First-principles data

When Nb2MoNi (space group Fm-3m, no. 225) (constrained to the Nb2MoRu lattice) is calculated with PBEsol, the average distance from each atom to its closest neighbor is 2.739 Å and the mean Ni-site bond distance (CN = 8) is 2.739 Å.

When Au2Al (space group C2/c) is calculated with LDA, the density of states N(E) averaged over approximately EF ± 0.2 eV is 0.250 states/eV per atom.

When Zr2NbMn2 (space group Immm, no. 71) is calculated with PET-OMat-S (machine-learned potential), the bulk modulus B is 135 GPa.

We ran r2SCAN+D3(BJ) on Ga6Al2Se5S3 (space group P3m1, no. 156) ((0001) in-plane biaxial strain of -1.5%) and found that its atomic volume is 22.8 Å³ per atom.

We ran WC on KAg2BiCl6 (space group R-3) and found that its E_form is -1.08 eV/atom.

When Ca3Ag2Zn2P4 (space group P-3m1, no. 164) is calculated with PET-OMat-S (machine-learned potential), the elastic constant C44 is 32.24 GPa, the Poisson's ratio (Hill) is 0.261, the polycrystalline longitudinal elastic wave velocity vl is 5.114 km s⁻¹, the speed of sound (shear waves, polycrystal) is 2.908 km s⁻¹ and the ΘD (elastic) is 350.9 K.

When ordered PbSe0.5S1.5 (space group Pmc21, no. 26) is calculated with PET-MAD-S 1.6 (machine-learned potential), the E_form is -0.41 eV/atom.

We ran r2SCAN on Zr4RuCo (space group I422) and found that its E_form is -0.30 eV/atom.

We ran PBEsol+DMFT on CoPt4Fe3 (space group I4/mmm, no. 139) (remark: not the ground state) and found that its largest persistent d-electron local moment in the paramagnet is 2.655 μB and its maximum instantaneous local moment of a d shell is 2.861 μB.

When Cd3Zn3S2Se4 (space group P3m1) is calculated with TASK, the electron effective mass is 0.18 m_0.

We ran HSE06+D3(BJ) on VReSe4 (space group Cm) and found that its atomic volume is 18.7 Å³ per atom.

We ran PBEsol on triclinic CaGe2O5 ((001) in-plane biaxial strain of -0.75%) and found that its atomic volume is 11.3 Å³ per atom. As measured, unstrained CaGe2O5 (P-1) has a volume of 11.35 Å³/atom (diffraction).